Formula; Space group; Case; Functional; Result; measured
fcc elemental silver; -; -; revPBE; "C44 43.72 GPa; Poisson's ratio (Voigt–Reuss–Hill average) 0.357; isotropic aggregate V_P 3.448 km/s; transverse acoustic velocity v_T in polycrystalline form 1.625 km/s; Debye temperature (elastic) 205.4 K"; C44 46.1 GPa (fcc, 298 K), Poisson's ratio 0.37 (fcc), longitudinal speed of sound 3.6 km/s (isotropic), transverse speed of sound 1.59 km/s (293 K, isotropic solid), Debye temperature 210 K (fcc, at T near the Debye temperature, x-ray diffraction)
rhombohedral ordered Sc0.8In0.2N; R-3m; -; PET-MAD-S 1.6 (machine-learned potential); "C44 126.4 GPa; Poisson's ratio (Voigt–Reuss–Hill average) 0.206; isotropic aggregate V_P 8.588 km/s; transverse acoustic velocity v_T in polycrystalline form 5.224 km/s; Debye temperature (elastic) 761.0 K"; -
rutile stannic oxide; P4_2/mnm; input structure in space group 58, Pnnm; PBE; "C44 84.57 GPa; E − E_rutile -0.01 meV per atom"; C44 103.1 GPa (cassiterite (rutile structure), 298 K)
NbAs; I41md; -; PET-OMAD-S (machine-learned potential); "C44 75.81 GPa; Poisson's ratio (Voigt–Reuss–Hill average) 0.291; isotropic aggregate V_P 5.612 km/s; transverse acoustic velocity v_T in polycrystalline form 3.045 km/s; Debye temperature (elastic) 391.9 K"; Debye temperature 450 K (Weyl semimetal phase, single crystal, calorimetric, thermal relaxation calorimetry)
trigonal NaCaLaBr6; P312; -; PET-MAD-S 1.6 (machine-learned potential); C44 15.21 GPa; -
SnSi3; P3m1; -; GFN1-xTB (tight binding); C44 23.64 GPa; -
tetragonal Cd4GeSiO8; I-4; -; MACE-MPA-0 (machine-learned potential); "C44 34.22 GPa; Poisson's ratio (Voigt–Reuss–Hill average) 0.414; isotropic aggregate V_P 4.401 km/s; transverse acoustic velocity v_T in polycrystalline form 1.685 km/s; Debye temperature (elastic) 232.2 K"; -
AlInO3; R-3; -; SevenNet-0 (machine-learned potential); "C44 66.88 GPa; Poisson's ratio (Voigt–Reuss–Hill average) 0.311; isotropic aggregate V_P 6.908 km/s; transverse acoustic velocity v_T in polycrystalline form 3.616 km/s; Debye temperature (elastic) 543.5 K"; -
tetragonal ordered GaP0.8As0.2; I-4m2; -; PET-OMAD-S (machine-learned potential); "C44 57.01 GPa; Poisson's ratio (Voigt–Reuss–Hill average) 0.257; empirical-model Hv 6.584 GPa; isotropic aggregate V_P 5.495 km/s; transverse acoustic velocity v_T in polycrystalline form 3.143 km/s; Debye temperature (elastic) 379.3 K"; -
NiO; R-3m; -; rigid-ion Morse (force field); "C44 115.2 GPa; Poisson's ratio (Voigt–Reuss–Hill average) 0.250; isotropic aggregate V_P 7.180 km/s; transverse acoustic velocity v_T in polycrystalline form 4.145 km/s; Debye temperature (elastic) 654.0 K"; Poisson's ratio 0.28 (single crystal, 298 K, Voigt-Reuss-Hill average of measured pseudocubic elastic constants), longitudinal speed of sound 6.58 km/s (trigonal, single crystal, 296 K, Hill average from single-crystal constants, ultrasonic pulse), transverse speed of sound 3.614 km/s (trigonal, single crystal, 300 K, Hill average from single-crystal constants, ultrasonic pulse), Debye temperature 579.2 K (trigonal, single crystal, 296 K, from elastic constants, ultrasonic pulse)
tetragonal ordered AlAs0.5Sb0.5; P-4m2; -; MACE-MPA-0 (machine-learned potential); "C44 38.31 GPa; Poisson's ratio (Voigt–Reuss–Hill average) 0.297; empirical-model Hv 4.272 GPa; isotropic aggregate V_P 4.982 km/s; transverse acoustic velocity v_T in polycrystalline form 2.677 km/s; Debye temperature (elastic) 299.0 K"; -
Li2AgAu; Fm-3m; -; PBE; "C44 34.67 GPa; Poisson's ratio (Voigt–Reuss–Hill average) 0.364"; -
FeCu; R-3m; -; PET-OMat-S (machine-learned potential); C44 52.10 GPa; -
YAlN2; P3m1; -; PET-OMAD-S (machine-learned potential); "C44 11.18 GPa; Poisson's ratio (Voigt–Reuss–Hill average) 0.409; isotropic aggregate V_P 6.080 km/s; transverse acoustic velocity v_T in polycrystalline form 2.380 km/s; Debye temperature (elastic) 332.5 K"; -
rhombohedral ZnHgSSe; R3m; -; MACE-MPA-0 (machine-learned potential); "C44 16.06 GPa; Poisson's ratio (Voigt–Reuss–Hill average) 0.337; isotropic aggregate V_P 3.555 km/s; transverse acoustic velocity v_T in polycrystalline form 1.762 km/s; Debye temperature (elastic) 200.5 K"; -
tetragonal K2TaNbS6; P4/mmm; -; LDA; "C44 30.81 GPa; Poisson's ratio (Voigt–Reuss–Hill average) 0.294; isotropic aggregate V_P 6.048 km/s; transverse acoustic velocity v_T in polycrystalline form 3.268 km/s; Debye temperature (elastic) 388.9 K"; -
InAl2As2Bi; P3m1; -; PET-OMAD-S (machine-learned potential); "C44 19.09 GPa; Poisson's ratio (Voigt–Reuss–Hill average) 0.332; isotropic aggregate V_P 3.799 km/s; transverse acoustic velocity v_T in polycrystalline form 1.903 km/s; Debye temperature (elastic) 211.8 K"; -
tetragonal GeHf2N4; I-42d; -; PET-MAD-S 1.6 (machine-learned potential); "C44 117.2 GPa; Poisson's ratio (Voigt–Reuss–Hill average) 0.266; isotropic aggregate V_P 5.844 km/s; transverse acoustic velocity v_T in polycrystalline form 3.300 km/s; Debye temperature (elastic) 470.1 K"; -
Heusler LiAg2Sn; -; -; PBE; "C44 37.28 GPa; Poisson's ratio (Voigt–Reuss–Hill average) 0.372"; -
cubic Pd3Hg; Pm-3m; -; PBE; "C44 53.77 GPa; Poisson's ratio (Voigt–Reuss–Hill average) 0.391; isotropic aggregate V_P 3.801 km/s; transverse acoustic velocity v_T in polycrystalline form 1.607 km/s; Debye temperature (elastic) 211.5 K"; -
rhombohedral ordered ZnS0.5Se0.5; R3m; -; SevenNet-0 (machine-learned potential); C44 22.68 GPa; -
tetragonal potassium dichloroargentate(I); P4/mmm; -; PET-OMat-S (machine-learned potential); C44 7.64 GPa; -
BiTiO3; R3m; -; SevenNet-l3i5 (machine-learned potential); "C44 41.83 GPa; highest Γ-point phonon frequency of the simulation cell 567.7 cm⁻¹; Poisson's ratio (Voigt–Reuss–Hill average) 0.304; isotropic aggregate V_P 4.235 km/s; transverse acoustic velocity v_T in polycrystalline form 2.246 km/s; Debye temperature (elastic) 316.0 K"; -
rhombohedral AgSbSn2O6; R3; -; CHGNet 0.3.0 (machine-learned potential); "C44 20.90 GPa; Poisson's ratio (Voigt–Reuss–Hill average) 0.353; isotropic aggregate V_P 4.204 km/s; transverse acoustic velocity v_T in polycrystalline form 2.004 km/s; Debye temperature (elastic) 271.5 K"; -
rock-salt ZnTe; Fm-3m; -; PBEsol; "C44 17.08 GPa; Poisson's ratio (Voigt–Reuss–Hill average) 0.343; isotropic aggregate V_P 3.655 km/s; transverse acoustic velocity v_T in polycrystalline form 1.785 km/s; Debye temperature (elastic) 210.8 K"; "ZnTe (F-43m): Poisson's ratio 0.3, longitudinal speed of sound 3.8 km/s (298 K); ZnTe (sphalerite, F-43m): Debye temperature 226 K (0 K)"
chalcopyrite cadmium tin diphosphide; I-42d; in the unit cell of CdSnAs2; PBEsol; "C44 35.72 GPa; Poisson's ratio (Voigt–Reuss–Hill average) 0.198; isotropic aggregate V_P 4.128 km/s; transverse acoustic velocity v_T in polycrystalline form 2.533 km/s; Debye temperature (elastic) 274.1 K"; unstrained CdSnP2 (chalcopyrite, I-42d): Debye temperature 264 K
trigonal InGaAlAs3; P3m1; -; PET-MAD-S 1.6 (machine-learned potential); "C44 29.58 GPa; Poisson's ratio (Voigt–Reuss–Hill average) 0.271; empirical-model Hv 5.041 GPa; isotropic aggregate V_P 4.661 km/s; transverse acoustic velocity v_T in polycrystalline form 2.613 km/s; Debye temperature (elastic) 297.3 K"; -
MgCoO2; P3m1; on the lattice of MgMnO2; PET-OMat-S (machine-learned potential); C44 37.03 GPa; -
TaNbMo3Mn; R3m; -; MACE-MPA-0 (machine-learned potential); C44 52.34 GPa; -
Na2MgCd; P63/mmc; -; MACE-MPA-0 (machine-learned potential); C44 9.69 GPa; -
rhombohedral Sc2InGa2N5; R3m; -; PET-OMat-S (machine-learned potential); "C44 73.05 GPa; Poisson's ratio (Voigt–Reuss–Hill average) 0.314; isotropic aggregate V_P 6.913 km/s; transverse acoustic velocity v_T in polycrystalline form 3.603 km/s; Debye temperature (elastic) 537.5 K"; -
rhombohedral HgCuSTe; R3m; -; PET-OMat-S (machine-learned potential); C44 14.81 GPa; -